Within r²SCAN, tetragonal Li2BaSiSe4 [No. 121] is found to have a calculated smallest direct gap of 2.384 eV. In experiments on it, the band gap is 2.47 eV (tetragonal).

In2Al3NP4 [R3m] was studied in GW (G0W0@HSE06), where its calculated smallest direct gap equals 0.730 eV.

Within HSE06, rhombohedral RbNCO [No. 160] (using the KNCO cell parameters) is found to have a calculated smallest direct gap of 6.160 eV.

Within HSE06+D3, tetragonal AgH4WNTe4 [No. 82] is found to have a calculated smallest direct gap of 1.345 eV and a median energy of the optical transitions of 3.162 eV.

C10H9ClN2O [P-1] was studied in HSE06+D3, where its calculated smallest direct gap equals 4.148 eV.

tetragonal Ga2Te5 [No. 87] was studied in HSE06, where its calculated smallest direct gap equals 1.679 eV and its hole mass (harmonic mean over directions) equals 0.456 m_e. As measured, Ga2Te5 (I4/m) has a smallest direct gap of 1.36 eV (film, optical absorption corrected for scattering).

monoclinic Ga2Se3S2 [No. 8] was studied in mBEEF, where its calculated smallest direct gap equals 1.806 eV.

Within r2SCAN+D3(BJ), rhombohedral SnS2 [No. 166] (uniaxially strained by -2.4% along [1-100]) is found to have a calculated smallest direct gap of 1.509 eV. In the lab, unstrained SnS2 (CdI2 type, P-3m1) shows a smallest direct gap of 2.88 eV (single crystal, forbidden direct transitions, optical absorption).

monoclinic SbB3N4 [No. 8] (using the AlB3N4 cell parameters) was studied in ωB97X, where its calculated smallest direct gap equals 6.002 eV.

triclinic C6H16Al2Cl4N2 [No. 2] was studied in rev-vdW-DF2, where its calculated smallest direct gap equals 5.824 eV.

orthorhombic CIF3 [No. 36] (+1.5% biaxial strain parallel to (010), zero out-of-plane strain) was studied in TASK, where its calculated smallest direct gap equals 4.590 eV.

Ag3TlZrS4 [P-43m] (+1% biaxial strain in the (001) plane, other dimensions held) was studied in HSE06, where its calculated smallest direct gap equals 3.447 eV, its hole mass (harmonic mean over directions) equals 0.828 m_e, its energy relative to the unstrained cell equals 1.110 meV/atom and its mean in-plane stress, positive in tension equals 0.708 GPa.